compound, space group, case, measured, functional, volume [Å³/atom]
KSbI4, "C2/m, monoclinic", -, -, PBEsol+D3, 39
Ta2S5, C2/c, -, -, DFT-r2SCAN, 22
Cu2CrGeSe4, "I-42m, tetragonal", -, -, CHGNet 0.3.0 (machine-learned potential), 23
FePd3Au, "Cmcm, orthorhombic", -, -, MACE-MPA-0 (machine-learned potential), 15
LuNb2Al4, "I4/mmm, tetragonal", (001)-plane biaxial strain: +1%, -, r2SCAN+SOC, 18
Sr2LiAl7, "P-4m2, tetragonal", -, -, OFR2, 22
InGaAl8As4P6, "Pm, monoclinic", -, -, DFT-r2SCAN, 22
ZrAu4, "I4/m, tetragonal", -, -, rev-vdW-DF2, 18
C5H10N2Te2, C2/c, at 6 GPa, -, r2SCAN+D4, 9
Sn4CGe3, "P3m1, trigonal", -, -, DFT-PBEsol, 25
RuWO4, Cmmm, -, -, BEEF-vdW, 11
Ta2AsP, "Imm2, orthorhombic", "ordering with Imm2 symmetry, 17% of pairs unlike", -, DFT-PBEsol, 16
Ga2AlAs3, "I-4m2, tetragonal", (001)-plane biaxial strain: +2.4%, -, DFT-r2SCAN, 23
AuS, C2/m, -, -, rev-vdW-DF2, 22
MgZn3S4, "P3m1, trigonal", -, -, r2SCAN+D4, 20
AuSb2, Fm-3m, -, volume = 24.57 Å³/atom (diffraction), DFT-PBEsol, 26